DFT results

| crystal | space group | functional | remark | formation energy [eV per atom] | experimental value |
|---|---|---|---|---|---|
| Co3PtSi8 | Cmmm | BLYP | doubtful: it includes the strain energy of another functional's geometry | -0.15 | - |
| Sn7S2Se5 | C2/m | PET-MAD-S 1.6 (machine-learned potential) | - | -0.42 | - |
| La3YO6 | Pm | PBEsol | - | -3.54 | - |
| NbWCN | P3m1 | SevenNet-l3i5 (machine-learned potential) | - | -0.31 | - |
| KTaO3 (potassium tantalate) | R3m | PBE | - | -2.67 | KTaO3 (perovskite, Pm-3m): formation enthalpy = -1408 kJ/mol (powder, calorimetry) |
| CoGe2NiSi4 | Pm | MS2 | doubtful: it includes the strain energy of another functional's geometry | 0.05 | - |
| Ga5Al3S8 | P3m1 | r²SCAN | doubtful: it includes the strain energy of another functional's geometry | -0.89 | - |
| InBAl2Sb4 | Pm | r²SCAN | doubtful: it includes the strain energy of another functional's geometry | 0.03 | - |
| Li2WFe3O8 | Cc | PBE+U | - | -1.99 | - |
| ScMn5Sn2C2 | I4/mmm | PBE | - | -0.10 | - |
| Ge4SSe3 | Pm | LDA | doubtful: it includes the strain energy of another functional's geometry | -0.24 | - |
| SrFeSiO2 | P4/mmm | r²SCAN | doubtful: it includes the strain energy of another functional's geometry | -0.74 | - |